Computed values

Calculations on Pb2TiCrO6 (P4/mmm) with PBE+U yield a DOS near EF (about ±0.2 eV) of 0.362 states/eV per atom, a degree of spin polarisation around EF of 77.74 % and a maximum spin magnetic moment on a single atom of 2.610 Bohr magnetons.
Calculations on TaNbO5 (Cmcm) (pressure: 4 GPa) with SevenNet-0 (machine-learned potential) yield a mean atomic volume of 18.9 A^3/atom.
With HSE06@PBE, we obtain for alpha-LiH2N (I-4) (pressure: 6 GPa) a calculated electronic band gap of 5.57 eV.
Calculations on Ti4Nb2C3N3 (Pm) (under biaxial strain of -0.8% in the (001) plane) with r2SCAN yield a cell length a of 5.284 angstrom, a cell length b of 3.039 angstrom, a c lattice constant of 7.587 angstrom, a theoretical density of 6.205 g/cm^3, a mean nearest-neighbor separation of 2.137 angstrom and a minimum first-shell distance around C of 2.111 angstrom.
With MACE-MPA-0 (machine-learned potential), we obtain for HfTiSe4 (P21/m) a mean atomic volume of 22.3 A^3/atom.
Calculations on Pt2CuAl6 (P-3m1) (pressure: 6 GPa) with LDA yield a DOS near EF (about ±0.2 eV) of 0.332 states/eV per atom.
With r2SCAN, we obtain for D023-ZrGa3 (I4/mmm) a theoretical density of 7.321 g/cm^3, a mean nearest-neighbor separation of 2.796 angstrom, a cell length a of 3.953 angstrom, a c lattice constant of 17.44 angstrom and an average distance from the Ga site to its 12 nearest neighbors of 2.894 angstrom. Measurements on it find a = 3.965, c = 17.461 Å (tetragonal).
With PBEsol, we obtain for ScGa3Al2N6 (P3m1) (at 2 GPa) a mean atomic volume of 11.4 A^3/atom.
Calculations on LaOH (Fddd) with optB88-vdW yield a mean atomic volume of 17.6 A^3/atom.
Calculations on CdI2-type HfSe2 (+1.5% [11-20]/[0001] shear strain) with r2SCAN+rVV10 yield a strain energy Es of 0.201 meV atom⁻¹ and a shearing stress (τ) of 0.171 GPa.
With PBE, we obtain for MnSi (F-43m) a net spin moment of 1.28 μ_B/atom. In experiments on MnSi (cubic B20, P213), the saturation moment per atom is 0.2 μB (single crystal, SQUID magnetometry).
With LDA, we obtain for Mg3GaAlO6 (R3m) (uniaxial strain ε = +1.5% along [0001]) an orientationally averaged effective hole mass (harmonic average) of 2.563 m₀.
Calculations on ZrPbS (P4/nmm) (under biaxial strain of -3% in the (001) plane) with PBE yield a density of states at the Fermi level of 0.405 states/eV per atom and a mean in-plane normal stress in the tension-positive convention of -6.679 GPa.
Calculations on Cu3S2Se (P-6m2) with PBEsol yield a cell length a of 3.809 angstrom, a c lattice constant of 16.60 angstrom, a theoretical density of 5.315 g/cm^3 and a mean nearest-neighbor separation of 2.244 angstrom.
With PBE, we obtain for CaF2-type NiSi2 (uniaxial strain ε = +1.2% along [001]) a lowest ω_opt(Γ) (< 0 if imaginary) of 297.1 cm^-1.
Calculations on Zr3N2O3 (Cmcm) (under biaxial strain of +2.4% in the (001) plane) with PBE yield a maximum first-shell O–neighbour separation r_max of 2.334 angstrom and a lattice strain perpendicular to the (001) planes of -1.490 %.
Calculations on MoSSe (P3m1) (under biaxial strain of -0.5% in the (0001) plane) with GFN1-xTB (tight binding) (remark: doubtful: it relaxed to a cell whose proportions differ from the given one's by over 8%) yield a calculated minimum direct energy gap of 0.231 eV.
Calculations on Mg2CdZnS4 (P4mm) (at 3 GPa) with PBE yield a calculated electronic band gap of 0.59 eV.
With SevenNet-0+D3(BJ) (machine-learned potential), we obtain for WGe2SiO8 (C2/m) (remark: without LO-TO splitting) a maximum zone-center phonon frequency (no LO-TO splitting) of 815 cm^-1.
Calculations on hexagonal BN (uniaxial strain ε = +1% along [11-20]) with GFN1-xTB (tight binding) yield a strain energy Es of 2.172 meV atom⁻¹ and an applied uniaxial stress (σ > 0 for tension) of 7.561 GPa.
Calculations on TiMo2ReS8 (P3m1) (under biaxial strain of +2% in the (0001) plane) with PBE+D3(BJ) (remark: doubtful) yield a DOS near EF (about ±0.4 eV) of 0.290 states/eV per atom and a degree of spin polarisation around EF of 17.35 %.
Calculations on CdHgSe2 (R3m) with PBE (remark: without LO-TO splitting) yield a maximum zone-center phonon frequency (no LO-TO splitting) of 169 cm^-1.
Calculations on ordered Cd0.5Zn0.5S (P3m1) (using the CdZnSe2 cell parameters) with PET-OMat-S (machine-learned potential) yield a shear modulus (VRH average) of 20.11 GPa, a modulus of elasticity (Hill average) of 49.02 GPa, a C11 of 54.74 GPa, a C12 of 18.20 GPa, a C13 of 11.86 GPa and a C33 of 68.16 GPa.
With CHGNet 0.3.0 (machine-learned potential), we obtain for Pr2PdO4 (I4/mmm) a mean atomic volume of 14.9 A^3/atom.